Calculated properties

Within PET-MAD-S 1.6 (machine-learned potential), D022 VAl3 (at 12 GPa) is found to have a cell volume per atom of 13.3 A^3/atom. rock salt NbC (at 5 GPa) was studied in PET-OMAD-S (machine-learned potential), where its cell volume per atom equals 10.8 A^3/atom. As measured, NbC (Fm-3m) at ambient pressure has a volume of 11.16 Å³/atom (diffraction).